* SiO$_2$ in C2/m: DFT (PBEsol) mean atomic volume 19.1 Å3/atom [observed: volume 20.42 Å³/atom (diffraction)]
* Ca2LuWO6 in C2/m: DFT (PBEsol) mean atomic volume 12.7 Å3/atom
* Ba$_3$SSe$_2$ in P-3m1, +2% (11-20) biaxial strain: r2SCAN meta-GGA mean atomic volume 36.4 Å3/atom
* Ag$_2$ZnSiTe$_4$ in I-4: DFT (PBEsol) mean atomic volume 29.0 Å3/atom
* hafnium ruthenium bromide HfRuBr$_6$ in P-31m: rev-vdW-DF2 mean atomic volume 28.8 Å3/atom
* Cu$_5$Pt$_7$ intermetallic in P3m1: EAM (force field) mean atomic volume 13.5 Å3/atom
* TiCoPtAl intermetallic in F-43m, +2.4% uniaxial strain parallel to [001]: EAM (force field) mean atomic volume 14.7 Å3/atom
* CoAsS in Pmn2$_1$: r2SCAN meta-GGA mean atomic volume 14.7 Å3/atom [observed: CoAsS (Pca21): volume 14.49 Å³/atom (diffraction)]
* La$_2$Cu$_3$ZnSn$_4$ intermetallic in P-4m2, -0.75% (001) biaxial strain: DFT (PBEsol) mean atomic volume 21.1 Å3/atom
* Bi3S3Te2 in I4/mmm: rev-vdW-DF2 mean atomic volume 27.0 Å3/atom
* CdPbHg$_4$Zn$_2$Te$_8$ in Cm: r2SCAN meta-GGA mean atomic volume 33.8 Å3/atom
* Zr$_2$PdLi$_3$Al$_2$ intermetallic in P3m1: HSE06 hybrid DFT (remark: doubtful: this method may have relaxed the cell to another structure than the given one) mean atomic volume 17.8 Å3/atom
* B$_6$As$_5$Sb in Cm, -2% (001) biaxial strain: CHGNet 0.3.0 (machine-learned potential) mean atomic volume 14.6 Å3/atom
* FeCo$_3$Ni$_3$ intermetallic in I4mm: HSE06 hybrid DFT mean atomic volume 11.4 Å3/atom
* LaCoSn$_6$ intermetallic in P4/mmm: DFT (PBEsol) mean atomic volume 25.6 Å3/atom
* tantalum germanide TaGe$_2$ in I4/mmm: DFT (PBEsol) mean atomic volume 15.9 Å3/atom [observed: TaGe2 (P6222): volume 15.79 Å³/atom (diffraction)]